r²SCAN-L predicts that MnSe$_{2}$ (P-3m1, trigonal) has a mean density of states in a window of roughly ±0.2 eV centred on E$_{F}$ of 0.369 states/eV per atom, a mean Fermi velocity ⟨v$_{F}$⟩ of 2.961 10⁵ m/s, a spin polarisation near the Fermi level of 25.66 % and a largest atomic spin magnetic moment of 3.084 Bohr magnetons. As measured, MnSe2 (cubic, Pa-3) has an ordered moment of 5 μB (for Mn, 4.2 K).
AFQMC predicts that antifluorite Be$_{2}$C has a cohesive energy E$_{c}$ of 5.179 eV/atom. In the lab, it shows a cohesive energy of 5.12 eV per atom (cubic, atomization energy from thermochemical data at 298 K).
GGA-PBEsol predicts that Mn$_{2}$CaCs$_{2}$Te$_{4}$ (C2/m, monoclinic) (remark: not the ground state) has a formation energy per atom of -0.8 eV/atom.
TM predicts that Ga$_{3}$Pd$_{2}$Mg$_{2}$ (C2/m, monoclinic) has a mean density of states in a window of roughly ±0.2 eV centred on E$_{F}$ of 0.288 states/eV per atom.
GGA-PBEsol gives FeB (Pnma, orthorhombic) (spins up-down-up-down) a largest atomic spin magnetic moment of 0.970 Bohr magnetons, a ΔE vs. the FM-start solution of 59.41 meV per Fe atom and a mean density of states in a window of roughly ±0.4 eV centred on E$_{F}$ of 0.934 states/eV per atom. Measurements on FeB (Pnma) find an ordered moment of 1.1 μB (for Fe, 4 K, magnetisation).
OFR2 gives Co2Ni2In2BiSb (Pm) (remark: doubtful: it includes the strain energy of another functional's geometry) a formation energy per atom of 0.0 eV/atom.
r2SCAN meta-GGA predicts that half-Heusler MgCuSb (F-43m) (remark: without LO-TO splitting) has a maximum zone-center phonon frequency (no LO-TO splitting) of 213 1/cm.
r2SCAN meta-GGA predicts that Mn5Pt (Pmmm) has a calculated band-gap energy of 0.0 eV.
HSE06 hybrid DFT gives MgAg2MnO4 (P2/m) (-0.75% biaxial strain in the (001) plane) a largest atomic spin magnetic moment of 2.795 Bohr magnetons, a total energy per atom referenced to zero strain of 1.119 meV per atom and a mean biaxial stress (tension positive) of -2.055 GPa.
DFT-LDA gives TaNiGa (F-43m) (remark: doubtful: it includes the strain energy of another functional's geometry) a formation energy per atom of -0.4 eV/atom.
SevenNet-l3i5 (machine-learned potential) gives CaAg2CuF8 (I-4) (remark: without LO-TO splitting) a maximum zone-center phonon frequency (no LO-TO splitting) of 475 1/cm.
HSE06 hybrid DFT gives Pt$_{4}$Pd$_{4}$Si$_{3}$Ge (I4mm, tetragonal) a formation energy per atom of -0.8 eV/atom.